First-principles data

| Crystal | Symmetry | Case | expt. | Theory | Calculated band gap [eV] |
|---|---|---|---|---|---|
| Cu2Ga6LaY | Amm2, orthorhombic | - | - | mBEEF | 0.00 |
| Li3NaSe2 | P-4m2, tetragonal | on the lattice of NaLi3S2 | - | DD-r²SCANH | 4.76 |
| Se3Ta2 | P21/m, monoclinic | -1.2% biaxial strain in the (100) plane | - | r²SCAN+SOC | 0.00 |
| KYS2 | P63/mmc | on the lattice of RbYS2 | KYS2 (R-3m): band gap 4.01 eV (doped, band edge in photoluminescence excitation) | mBJ | 3.46 |
| MgCdPbZnSe4 | I-4 | - | - | HSE06 | 1.94 |
| Al5P2As2Sb | Imm2 | at 2 GPa | - | M06-2X | 3.64 |
| CaO6Pb2Te | C2/m, monoclinic | - | - | HSE06 | 3.63 |
| CoNiPt4 | P4/mmm, tetragonal | +2.25% uniaxial strain along [100], other dimensions held | - | HSE06 | 0.00 |
| NiO6SrTe | P312, trigonal | +2.4% biaxial strain in the (0001) plane | - | PBEsol+U | 1.46 |
| InO3Sb | Pna21, orthorhombic | - | - | PBEsol0 | 4.22 |
| HgI4Nb | C2/m, monoclinic | - | - | rev-vdW-DF2 | 0.00 |
| CdSi | Pnma | on the lattice of MgSi | - | r²SCAN-L | 0.00 |
| Ti2PtS3Se3 | P3m1 | - | - | HSE06+D3(BJ) | 0.24 |
| B2Al4AsSb5 | P3m1 | +2.25% shear strain between [0001] and [1-100] | - | HSE06 | 0.38 |
| CuMg2Sc2 | I4/mmm, tetragonal | -1% uniaxial strain along [100] | - | LDA | 0.00 |
| BaBrI | P4/nmm, tetragonal | - | BaBrI (Pnma): optical gap 5.3 eV (78 K) | r2SCAN | 3.96 |